First-principles data

Compound	Symmetry	System	Theory	Remark	Result	measured
tetragonal monostrontium ruthenate	I4/mcm	-	SCAN	-	volume 12.1 Å³ per atom	SrRuO3 (Pnma): volume = 12.08 Å³/atom (diffraction)
HfSn₂S₆	C2/m	-	PET-OMat-S+D3(BJ) (machine-learned potential)	-	polycrystalline shear modulus in the Voigt-Reuss-Hill approximation 23.37 GPa; Hill Young's modulus EH 58.55 GPa; Poisson's ratio (Hill) 0.253	-
Hf3TiO8	Immm	(001) surface, 10.1 Å film	optB88-vdW	-	ionisation energy 6.96 eV	-
spinel tin(IV) nitride	Fd-3m	-	rSCAN	-	theoretical largest spacing between adjacent energy levels near the Fermi level 0.608 eV; theoretical E_LUMO − E_HOMO 0.608 eV	band gap = 1.6 eV (powder, soft X-ray absorption and emission spectroscopy)
WC-type tantalum monocarbide	-	(11-20) slab, 9.2-Å-thick slab	MACE-MPA-0 (machine-learned potential)	-	surface energy γ 2.31 J/m²	TaC (phase not stated): mean surface energy = 1.29 J/m² (1373 K)
InGaN2	P3m1	neutral N vacancy (site 5 of 6), 36-atom cell, from the pure elements	SevenNet-l3i5 (machine-learned potential)	-	defect formation enthalpy ΔHf 1.82 eV	-
Hf₂ZrC₃	Immm	-	GGA-PBEsol	-	density ρ 10.82 g/cm3; average nearest-neighbor distance 2.305 Å; length of lattice vector a 3.273 Å; length of lattice vector b 4.625 Å; cell parameter along the c axis 9.816 Å; mean Zr–neighbor distance (6 nearest neighbors) 2.322 Å	-
Al₂SeS	-	neutral missing aluminum atom (next to 1 Al and 3 Se) in a sheet, 36-atom cell, μi = μi(pure element)	GGA-PBEsol	-	defect formation enthalpy ΔHf 2.48 eV	-
TiN (titanium mononitride)	I4/mmm	neutral missing nitrogen atom, biaxially strained by +3% in the (001) plane, supercell of 32 atoms, titanium-rich	LDA	doubtful: it includes the strain energy of another functional's geometry	defect formation enthalpy ΔHf -0.99 eV	-
MgS (magnesium sulphide)	P6₃mc	neutral missing sulfur atom (site 2 of 2), S-rich limit, 32-atom supercell	PET-OMat-S (machine-learned potential)	-	defect formation enthalpy ΔHf 4.33 eV	-
Ta3WGe4Si4	Cm	-	MACE-MPA-0 (machine-learned potential)	-	formation energy per atom -0.24 eV/atom	-
B₉GeAl₂Sb₁₂	Cm	dopants on mutually distant sites	GGA-PBEsol	-	near-Fermi-level density of states (DOS, window half-width ≈ 0.4 eV) 0.170 states/eV per atom; pair interaction energy (negative = attractive) -0.225 eV	-
Zn₆SeTe₅	C2	-	GGA-PBE	doubtful: it includes the strain energy of another functional's geometry	formation energy per atom -0.48 eV/atom	-
MgCuAl2	Cmcm	-	r²SCAN	-	near-Fermi-level density of states (DOS, window half-width ≈ 0.2 eV) 0.266 states/eV per atom	-
Ni4GeSi3	R3	-	GGA-PBE	-	length of lattice vector a 6.436 Å; cell parameter along the c axis 8.013 Å	-
Si₅C₂Ge₃	Cm	neutral missing silicon atom (site 4 of 5), supercell size: 30 atoms	GGA-PBEsol	doubtful: a label or description may not fit the structure that was computed	near-Fermi-level density of states (DOS, window half-width ≈ 0.4 eV) 0.187 states/eV per atom	-
In₂Bi	P6₃/mmc	neutral missing bismuth atom, In-rich limit, 36-atom supercell	PET-OMAD-S (machine-learned potential)	-	defect formation enthalpy ΔHf 0.71 eV	-
GeSiN₂O	Cm	(0 1 0) slab, 6.0-Å-thick slab	GGA-PBE	-	surface energy γ 1.75 J/m²	-
VN	P63mc	-	PET-OMat-S (machine-learned potential)	-	formation energy per atom -0.85 eV/atom	VN (face centred cubic, Fm-3m): formation enthalpy = -218 kJ/mol, or -1.13 eV/atom
cubic SrTiO3	Pm-3m	neutral H interstitial, 40-atom cell	vdW-DF-cx	-	total magnetic moment per cell 1 μB; largest local spin magnetic moment μ_spin 0.305 μB	-
Hf₂SnSiO₈	Immm	-	GGA-PBE	-	volume 11.5 Å³ per atom	-
GeSi₂N₄	Cc	neutral missing germanium atom, supercell size: 28 atoms	GGA-PBEsol	doubtful	largest local spin magnetic moment μ_spin 0.257 μB	-
3R-TaS2	R3m	sheet, 1 layer	LDA	-	near-Fermi-level density of states (DOS, window half-width ≈ 0.2 eV) 0.728 states/eV per atom	-
Bi₂Sb₂SeTe₅	-	nanosheet	r²SCAN	-	CBM depth below vacuum 4.48 eV	-
NiFe	-	film with its surfaces parallel to the (110) planes, ~9 Å thick ({100} of the parent cubic lattice), outermost Fe replaced by Ru	GGA-PBE	-	average nearest-neighbor distance 2.493 Å; height difference Δz between the highest and lowest atoms 7.321 Å; distance from a substituted site to the nearest host atom in the film 2.526 Å	-
As₄S₃Se₃	-	neutral missing selenium atom (site 3 of 3) in a sheet, supercell size: 30 atoms	GGA-PBE	-	height difference Δz between the highest and lowest atoms 5.757 Å; average nearest-neighbor outward relaxation at the defect site -0.099 Å; largest displacement of a host atom 0.563 Å	-
PbSrTi₂O₆	P4/mmm	-	AM05	-	theoretical band gap Eg 1.89 eV	Pb0.5Sr0.5TiO3 (alloy): optical gap = 3.55 eV (film)
Mg₂GeSiO₆	Cc	-	GGA-PBEsol	-	mean Ge–neighbor distance (4 nearest neighbors) 1.754 Å	-
MnPtSb	F-43m	(1 1 0) slab, 11.0-Å-thick slab	r2SCAN+rVV10	-	net magnetization 1.40 μ_B/atom	-
HfNi₄As₂	P4₂/mnm	(0 0 1) slab, 9.4-Å-thick slab	GGA-PBE	-	surface energy γ 1.52 J/m²	-
PbBr2	P-3m1	sheet, 1 layer	GGA-PBE	doubtful: it includes the strain energy of another functional's geometry	formation energy per atom -1.03 eV/atom	-
ThCr2Si2-type BaRh₂As₂	-	silicon on the arsenic site, substituted fraction x = 1/10	r²SCAN	-	near-Fermi-level density of states (DOS, window half-width ≈ 0.4 eV) 0.624 states/eV per atom	-